First-principles data

With r²SCAN with spin–orbit coupling, we obtain for B₂Fe₇Sc₃ (R3̄m) a boron orbital moment m_orb for S ∥ c of -0.001 μB and a m_orb(B) for M ∥ a of -0.002 μB. With r²SCAN+rVV10, we obtain for botallackite (ClCu₂H₃O₃) (T = 300 K) a median MFP of heat-carrying phonons of 18 nm. Calculations on K₂Fe₂O(C₂O₄)₂Cl₂·4H₂O (Fdd2) with r²SCAN with spin–orbit coupling yield an iron orbital moment m_orb for S ∥ c of 0.018 μB, a chlorine orbital moment m_orb for S ∥ c of 0.002 μB, a m_orb(Fe) for M ∥ a of 0.018 μB and a m_orb(Cl) for M ∥ a of 0.002 μB. With hybrid DFT (HSE06), we obtain for a F vacancy (V_F) in BiCa₂F (P2₁/c) a transition level ε(+1/0) measured from the VBM of 0.61 eV and a donor ionization energy (+1/0) of 0.95 eV. With r²SCAN+rVV10, we obtain for In(101) deposited on NaCl(110) (rock salt structure) an interfacial spacing d of 3.11 angstrom. Calculations on GeNiV (Pnma) with r²SCAN with spin–orbit coupling yield a m_orb(V) for M ∥ a of -0.013 μB. With HSE06 with spin–orbit coupling, we obtain for AlGaSrTe₄ (P4/nbm) an a-axis electrical conductivity per relaxation time σ/τ of the undoped material at 600 K of 7.9e-06 ×10¹⁸ per Ω m s and a c-axis electrical conductivity per relaxation time σ/τ of the undoped material at 600 K of 1.2e-05 ×10¹⁸ per Ω m s. With r²SCAN+rVV10, we obtain for Ir(110)/1L WSSe (S side down) a sheet-induced vacuum level shift of -0.931 eV. With r²SCAN with spin–orbit coupling, we obtain for Pt₅Rh (Cmmm) a magnetocrystalline anisotropy constant of 1.04 MJ/m³, a magnetic anisotropy energy (MAE) of 0.59 meV per magnetic atom and an anisotropy field of 6.7 T. With r²SCAN with spin–orbit coupling, we obtain for GeMnZr (P4/nmm) a manganese orbital moment m_orb for S ∥ c of 0.009 μB, a m_orb(Zr) for M ∥ a of -0.012 μB and a m_orb(Mn) for M ∥ a of 0.011 μB. Calculations on berthierite (FeSb2S4) (Pnma) with DFT (r2SCAN) yield a first moment of the normalized phonon density of states of 176 cm⁻¹, a TD derived from the average phonon frequency of 338 K, a maximum phonon gap of 0 cm⁻¹, a vibrational zero-point energy of 32.7 meV per atom and a cV(298 K) of 0.380 J/(g K). In experiments on it, the Debye temperature is 247 K (orthorhombic berthierite, ceramic, calorimetric, heat capacity below 6 K). Calculations on CoO₆OsSr₂ (P1̄) with r²SCAN+U yield an electric field gradient Vzz at Os of -21.4 ×10²¹ V/m², an Os-site field-gradient asymmetry parameter of 0.35, a size of the Os NMR quadrupolar coupling CQ of 445 MHz and a position of the highest-frequency peak in the osmium NQR spectrum of 227 MHz. Calculations on HfRhRuSn (I4̄m2) with DFT (r2SCAN) yield a mean atomic volume of 16.6 Å³/atom. With r²SCAN with spin–orbit coupling, we obtain for Bi₂Se₆Sn₃ (R3̄m) (remark: The undoped crystal's own electrons and holes change the coefficient by 10 μV/K or more up to 10¹⁹ per cm³ at 300 K, up to 10²⁰ at 600 K and up to 10²⁰ at 900 K, and the second set's often at heavier doping and lower temperature too. Those values hang on the overlap, and on giving electrons and holes the same relaxation time. r2SCAN can close a real gap. HSE06 gives these bands a gap of 0.06 eV) a c-axis electrical conductivity per relaxation time σ/τ of the undoped material at 300 K of 2.9 ×10¹⁸ per Ω m s, a c-axis electrical conductivity per relaxation time σ/τ of the undoped material at 600 K of 4.9 ×10¹⁸ per Ω m s and a c-axis electrical conductivity per relaxation time σ/τ of the undoped material at 900 K of 5.9 ×10¹⁸ per Ω m s. With r²SCAN with HSE06 band edges, we obtain for the interface between Yb₃Si₅ and F-terminated diamond(001) (remark: this method failed its lab check) an Ec − EF at the interface of 0.34 eV and an EF − Ev at the interface of 4.96 eV. With HSE06 with spin–orbit coupling, we obtain for alpha-O₂Pb (Pbcn) a S (undoped, τ ∝ 1/DOS, 300 K) of -349 uV/K, a S (undoped, τ ∝ 1/DOS, 600 K) of -153 uV/K and a S (undoped, τ ∝ 1/DOS, 900 K) of -98 uV/K. Calculations on RuSi₃Y₃ (C2/m) with DFT (r2SCAN) yield a bare plasma frequency ωpl of 1.60 eV, a √⟨v_F²⟩ of 2.02 ×10⁵ m/s, a ρλ of 46.8 ×10⁻¹⁶ Ω m², a minimum plasma frequency of 1.39 eV, a largest intraband plasma frequency of 1.79 eV and a product of resistivity and electron mean free path along the most favourable axis of 41.4 ×10⁻¹⁶ Ω m². Calculations on B₃CrTa (Cmcm) with r²SCAN with spin–orbit coupling yield a m_orb(Cr) for M ∥ [0 −0.31 1] of 0.011 μB and a m_orb(Cr) for M ∥ a of 0.017 μB. With DFT (r2SCAN), we obtain for 193Ir Mössbauer spectroscopy of CaGe₂IrNi (I4̄m2) an iridium quadrupole splitting Δ of -1.18 mm/s, an electric field gradient Vzz at Ir of -7.68 ×10²¹ V/m² and an Ir-site field-gradient asymmetry parameter of 0.00. Calculations on amorphous W₅₉Mo₃₁B₁₀ alloy with DFT (r2SCAN) (remark: a learned potential made the glass) yield a Young modulus of 173.947 GPa. Calculations on BaNaO₉P₃ (P2₁2₁2₁) (T = 600 K) with DFT (r2SCAN) yield a heat-capacity-weighted anharmonic linewidth-to-frequency ratio in percent of 5.0. Calculations on a Cu dopant on an Al site (Cu_Al) in a-Al₀.₅N₀.₅ (mean across sites) with DFT (r2SCAN) (remark: the same calculation in HSE06 failed its lab check in oxides; a learned potential made the glass) yield a transition level ε(-1/-2) measured from the VBM of 1.82 eV. With DFT (r2SCAN), we obtain for Ca₃Ir (Pnma) an electric field gradient Vzz at Ir of 8.79 ×10²¹ V/m², an Ir-site field-gradient asymmetry parameter of 0.08, a size of the Ir NMR quadrupolar coupling CQ of 173 MHz and a position of the highest-frequency peak in the iridium NQR spectrum of 86.8 MHz. With r²SCAN+rVV10, we obtain for Ba₂IrSr (Cmmm) an electronic density of states at the Fermi level N(EF) of 0.54 per eV per atom, a bare Sommerfeld coefficient of 5.04 mJ/(mol K²) and a density of states at the Fermi level with spin-orbit coupling of 0.54 per eV per atom.